Simulation summary

Q: What does r²SCAN give for NbTaTi2N4 (space group R3m, #160)?
A: The density of states within about 0.2 eV of the Fermi energy is 0.423 states/eV per atom.

Task: estimate the HSEsol result for NaHSn2O5 (space group Cm, #8) (fixed NaHZr2O5 cell).
Answer: theoretical minimum vertical band gap 1.440 eV

Task: estimate the r2SCAN+rVV10 result for Ge2Al2O5 (space group P-3m1, #164).
Answer: cell volume per atom 10.9 A^3/atom

Task: estimate the GGA-PBE result for InGa2BN4 (space group Cm, #8) (remark: doubtful: it includes the strain energy of another functional's geometry).
Answer: formation energy per atom -0.07 eV atom⁻¹

Task: estimate the GGA-PBEsol result for tetragonal lead titanate (under biaxial strain of -1% in the (001) plane) (remark: doubtful).
Answer: linear birefringence (e-ray index minus o-ray index) -0.107

Task: estimate the r²SCAN result for PtMg2 (space group P6_222, #180) (under biaxial strain of -2% in the (10-10) plane).
Answer: cell volume per atom 18.2 A^3/atom

Q: What does MACE-MPA-0 (machine-learned potential) give for Ni2Pd (space group Immm, #71) (uniaxial strain ε = -0.75% along [001])?
A: The strain energy per atom is 0.337 meV per atom and the stress along the uniaxial loading direction (positive for tension) is -1.184 GPa.

Task: estimate the EAM (force field) result for NiPtW2 (space group Pmmm, #47) (under biaxial strain of +0.5% in the (001) plane).
Answer: strain energy per atom 0.598 meV per atom and mean in-plane stress σ_∥ (positive = tensile) 1.254 GPa

Q: What does PET-OMat-S (machine-learned potential) give for a 2D sheet of ZrLaBr2 (isotropic in-plane strain of +1.2%)?
A: The strain energy per atom is 2.419 meV per atom and the mean normal membrane stress (tension positive) is 0.957 N/m.

Task: estimate the rigid-ion Morse (force field) result for Ti2CaBaO6 (space group Imm2, #44) (under biaxial strain of -2% in the (001) plane) (remark: doubtful).
Answer: cell volume per atom 11.8 A^3/atom

Task: estimate the GGA-PBE result for lithium hexafluoromanganate(IV) (Li2MnF6) (space group P-31c, #163).
Answer: net spin moment 0.33 Bohr magnetons per atom

Task: estimate the LDA result for Mo2SeS3 (space group P3m1, #156) (+1.6% biaxial strain in (0001), no Poisson relaxation).
Answer: orientationally averaged effective hole mass (harmonic average) 0.756 m₀

Task: estimate the MACE-MPA-0+D3(BJ) (machine-learned potential) result for AlScZnO4 (space group R3m, #160).
Answer: arithmetic mean of the Voigt and Reuss shear moduli 26.72 GPa, Hill-averaged Young's modulus 75.84 GPa, c11 202.3 GPa, c12 175.7 GPa, c13 95.27 GPa and c33 270.8 GPa

Task: estimate the r²SCAN result for Ru2WVO8 (space group Cmmm).
Answer: ρ_calc 7.489 g/cc, mean nearest-neighbor separation 1.925 Å, a 6.647 Å, b-axis lattice constant 6.671 Å, unit cell dimension c 5.650 Å and mean bond length between the Ru site and its 6 nearest neighbours 2.009 Å

Task: estimate the PBE+D3(BJ) result for Re2W2Se7Te (space group Pm, #6) (uniaxial strain ε = +3% along [100]).
Answer: density of states within about 0.4 eV of the Fermi energy 0.165 states/eV per atom, strain energy per atom 8.276 meV per atom and stress along the uniaxial loading direction (positive for tension) 4.394 GPa

Task: estimate the GGA-PBE result for TaNi3 (space group I4/mmm) (on the lattice of TaPd3).
Answer: density of states within about 0.2 eV of the Fermi energy 0.516 states/eV per atom, Fermi-surface average of v_F 3.499 10⁵ m/s and maximum site-projected spin moment 0.000 μ_B

Q: What does HSE06@PBE give for alpha-aluminum arsenate (fixed AlPO4 cell)?
A: The theoretical minimum vertical band gap is 6.136 eV.

Task: estimate the CHGNet 0.3.0 (machine-learned potential) result for AlGd3C (space group Pm-3m, #221) (under biaxial strain of +0.5% in the (001) plane).
Answer: cell volume per atom 24.4 A^3/atom

Q: What does HSE give for Cs2PtI6 (space group Fm-3m)?
A: The theoretical minimum vertical band gap is 1.456 eV.
When Cs2PtI6 (Fm-3m) is measured, the optical gap is 1.3 eV (powder, UV-vis-NIR with integrating sphere).

Task: estimate the GGA-PBE result for lithium indium telluride (LiInTe2) (space group R3m, #160).
Answer: softest optical mode frequency at q = 0 (negative if unstable) 34.77 cm^-1

Q: What does MACE-MPA-0 (machine-learned potential) give for cesium manganese chloride (CsMnCl3) (space group R-3m, #166) (remark: not the ground state)?
A: The formation energy per atom is -1.64 eV atom⁻¹.
When CsMnCl3 (R-3m) is measured, the formation enthalpy is -228.8 kcal/mol (CsMnCl3-I, rhombohedral, 298 K, solution calorimetry).

Q: What does GW (G₀W₀@PBE) give for ScInNa2O4 (space group P-3m1, #164)?
A: The theoretical minimum vertical band gap is 2.408 eV.

Q: What does GGA-PBEsol give for CSi7 (space group Amm2) (+0.5% uniaxial strain along [010])?
A: The a is 3.631 Å, the b-axis lattice constant is 7.402 Å, the unit cell dimension c is 10.35 Å, the ρ_calc is 2.490 g/cc, the mean nearest-neighbor separation is 2.143 Å and the d_min(C–first shell) is 1.991 Å.

Task: estimate the PET-MAD-S 1.6 (machine-learned potential) result for In5PAs4 (space group R3m, #160).
Answer: formation energy per atom -0.38 eV atom⁻¹

Task: estimate the GGA-PBE result for Mo3NbN4 (space group P-6m2, #187) (under biaxial strain of -0.5% in the (0001) plane) (remark: doubtful: the average over energy may be far from the value at the Fermi level itself, and can even change the other way).
Answer: density of states within about 0.4 eV of the Fermi energy 0.455 states/eV per atom

Q: What does PW91 give for SrCeO3 (space group P3m1) (-4.5% biaxial strain in the (0001) plane)?
A: The theoretical minimum vertical band gap is 2.043 eV.

Q: What does HSE give for SnGe4Se2Te3 (space group Cm, #8)?
A: The theoretical band gap is 0.25 eV.

Q: What does rev-vdW-DF2 give for Ti2SiSn (space group P-6m2, #187)?
A: The density of states within about 0.2 eV of the Fermi energy is 0.821 states/eV per atom and the Fermi-surface average of v_F is 3.915 10⁵ m/s.

Task: estimate the GGA-PBE result for Ga2S2Te (space group I4_1md, #109).
Answer: theoretical minimum vertical band gap 2.059 eV

Task: estimate the PBEsol+D3 result for wurtzite zinc selenide (under biaxial strain of -2.4% in the (10-10) plane).
Answer: cell volume per atom 21.8 A^3/atom
Experimentally, unstrained ZnSe (P63mc) has a volume of 22.39 Å³/atom (diffraction).

Task: estimate the SevenNet-0 (machine-learned potential) result for CaMgSnO4 (space group I4mm).
Answer: highest Γ-point phonon frequency of the simulation cell 817.3 cm^-1

Task: estimate the GGA-PBEsol result for a 2D sheet of titanium diselenide (TiSe2) (isotropic in-plane strain of -3%).
Answer: density of states within about 0.2 eV of the Fermi energy 0.354 states/eV per atom, strain energy per atom 17.43 meV per atom and mean normal membrane stress (tension positive) -2.811 N/m